Simulation summary

Crystal; Symmetry; System; Method; Remark; Result; measured
hafnium silicate (HfSiO4); Cmmm, No. 65; -; PET-OMat-S+D3(BJ) (machine-learned potential); without LO-TO splitting; highest phonon wavenumber at q = 0 (without LO–TO splitting) 851 1/cm; HfSiO4 (I41/amd): highest zone-centre phonon = 1018 cm⁻¹ (Raman spectroscopy)
Ag2 Au3 Pd4 Sn3; P-3m1, No. 164; +2.4% (11-20) biaxial strain, out-of-plane dimension fixed; PBEsol; -; "mean density of states in a window of roughly ±0.4 eV centred on EF 0.413 states/eV per atom; energy difference ΔE with respect to the unstrained lattice 15.51 meV per atom; average in-plane stress (tensile positive) 5.723 GPa"; -
CoPt2Ni; P3m1; -1.5% biaxial strain in the (0001) plane; PET-OMat-S (machine-learned potential); -; "energy difference ΔE with respect to the unstrained lattice 8.136 meV per atom; average in-plane stress (tensile positive) -6.652 GPa"; -
Al1 I2 Pb2 Pd3; Imm2, No. 44; -; rev-vdW-DF2; -; formation energy from the elements -0.33 eV atom⁻¹; -
La1 N8 O6 Si6 Y3; Cm, No. 8; -; MACE-MPA-0 (machine-learned potential); -; formation energy from the elements -2.19 eV atom⁻¹; -
Ni3 Pd1; Pmm2, No. 25; -; EAM (force field); without LO-TO splitting; highest phonon wavenumber at q = 0 (without LO–TO splitting) 275 1/cm; -
AgAu5Sn2; Pm; -; MACE-MPA-0 (machine-learned potential); doubtful: it relaxed to a cell whose proportions differ from the given one's by over 8%; "Voigt–Reuss–Hill shear modulus 5.99 GPa; E_VRH 17.26 GPa; Voigt-Reuss-Hill Poisson ratio ν_VRH 0.441; longitudinal sound velocity vl (polycrystalline) 2.014 km s⁻¹; transverse elastic wave velocity in the polycrystal 0.655 km s⁻¹; θD from elastic constants 82.09 K"; -
ferroelectric lithium niobate; R3c, No. 161; -; WC; -; "elastic tensor component C44 60.21 GPa; Voigt-Reuss-Hill Poisson ratio ν_VRH 0.258; longitudinal sound velocity vl (polycrystalline) 6.638 km s⁻¹; transverse elastic wave velocity in the polycrystal 3.792 km s⁻¹; θD from elastic constants 570.5 K"; C44 = 60 GPa (single crystal), Poisson's ratio = 0.25, longitudinal speed of sound = 6.57 km/s (acoustic velocity for backward Brillouin scattering), transverse speed of sound = 3600 m/s (single crystal, quasi-shear wave, about 5 deg from Z axis in Y-Z plane), Debye temperature = 583 K (4 to 10 K, calorimetric, niobium-rich crystal, heat capacity)
Cd2HgZnS4; P3m1; +0.8% biaxial strain in the (0001) plane; r²SCAN; -; CBM effective mass 0.13 m₀; -
ordered PdGe0.5Si0.5; Pmn21, No. 31; -; PBEsol; -; mean density of states in a window of roughly ±0.2 eV centred on EF 0.306 states/eV per atom; -
Hf3Ag; Pm-3m; -; PBEsol; -; cell volume per atom 19.9 Å^3/atom; -
Be1 La2 Sb2 Te1; P-6m2, No. 187; under 3 GPa pressure; r²SCAN; -; cell volume per atom 36.2 Å^3/atom; -
Li2 O6 P1 Ta1; R3, No. 146; -; PBE; -; CBM effective mass 1.20 m₀; -
Ga1 Se1 Te1 Tl1; Amm2, No. 38; -; HSE06@PBE; -; calculated energy gap 0.94 eV; -
tetragonal tungsten disilicide; -; biaxial ε∥ = -2.4%, (001) plane; PET-MAD-S 1.6 (machine-learned potential); -; "energy difference ΔE with respect to the unstrained lattice 24.70 meV per atom; average in-plane stress (tensile positive) -13.21 GPa"; -
BaEuHg2S4; Pmc21; -; PBE+U; -; cell volume per atom 27.3 Å^3/atom; -